formula & symmetry & system & expt. & functional & remark & result \\
\hline
ZrIrCoAl & F4̄3m & +1.2% (001) biaxial strain & - & HSE06 & - & lowest ω_opt(Γ) (< 0 if imaginary) 158.0 cm^-1 \\
AlGeP & P3m1 & - & - & HISS+SOC & - & calculated minimum direct band gap 2.016 eV \\
SrGeN₂ & I4̄2d & - & - & r2SCAN & - & effective mass of electrons 0.30 m_e \\
wurtzite CdS & P6₃mc & -1.5% [11̄00] uniaxial strain & CdS (F-43m): highest zone-centre phonon 246 cm⁻¹ (film, 4.1 nm, 100 K, in situ resonant Raman) & Stillinger-Weber (force field) & without LO-TO splitting & highest-frequency Γ mode without LO–TO splitting 387 cm^-1 \\